Computed values

CePd2Si2 (I4/mmm, no. 139), ε_biax = -1.6% in the (001) plane by PW91 → total density of states (TDOS) at E_F 1.216 states/eV per atom
sodium octafluoroprotactinate (I4/mmm, no. 139), +2.4% strain applied along the [001] axis by r²SCAN (remark: without LO-TO splitting) → highest optical phonon frequency at Γ 538 cm⁻¹
Pb2TiSnO6 (P4mm) by r²SCAN → enthalpy of formation -2.08 eV atom⁻¹
gray arsenic (R-3m, no. 166), -1.2% strain applied along the [1-100] axis by PBE+D4 (remark: without LO-TO splitting) → highest optical phonon frequency at Γ 241 cm⁻¹ [measured: As (R-3m): highest zone-centre phonon = 256 cm⁻¹ (at room temperature, by Raman spectroscopy, on a single crystal)]
TaNbSi2 (R-3m, no. 166) by GGA-PBE → average volume per atom 17.1 Å³ per atom
TaMoS2Se2 (P-6m2, no. 187) by LAK → density of electronic states g(E) within roughly 0.2 eV on either side of the Fermi level 0.418 states/eV per atom
AgInSn (F-43m, no. 216) by GGA-PBEsol → mass per unit volume 7.454 g/cc, average nearest-neighbour interatomic distance 2.912 angstrom, unit-cell edge length a 6.726 angstrom, ⟨d_NN⟩ (Ag site, 4-fold coordination) 2.912 angstrom
hafnium zirconate (Pc, no. 7), ε_biax = -1.6% in the (001) plane by GLLB-SC → m_e* 2.04 mₑ
NiAs2S6 (P-31m, no. 162) by GGA-PBE → average volume per atom 18.5 Å³ per atom
ZrSnSe3Te, 2D slab, both in-plane lattice constants changed by -1.5% by GGA-PBEsol → lowest zone-centre optic mode frequency (negative when imaginary) 47.15 cm⁻¹
zirconium silicon selenide (P4/nmm, no. 129) by GGA-PBE → K_0 75 GPa [measured: bulk modulus = 80 GPa (tetragonal P4/nmm, 298 K, Birch-Murnaghan fit, B0' = 16, high-pressure synchrotron XRD)]
YAlO3 (Imma) by GGA-PBEsol → K_0 200 GPa [measured: YAlO3 (GdFeO3-type perovskite, Pnma): bulk modulus = 192 GPa (isothermal, from high-pressure compression)]
Fe3NiN (Pm-3m) by GGA-PBEsol → enthalpy of formation -0.13 eV atom⁻¹
Zn2HfSnO6 (P2_1/c, no. 14) by MACE-MPA-0 (machine-learned potential) (remark: without LO-TO splitting) → highest optical phonon frequency at Γ 704 cm⁻¹
moly disulfide, 2D slab, both in-plane lattice constants changed by +2.4% by revPBE → theoretical minimum direct band gap 1.431 eV
Cu4CoPtNi2 (P4/mmm, no. 123) by GGA-PBEsol → enthalpy of formation 0.05 eV atom⁻¹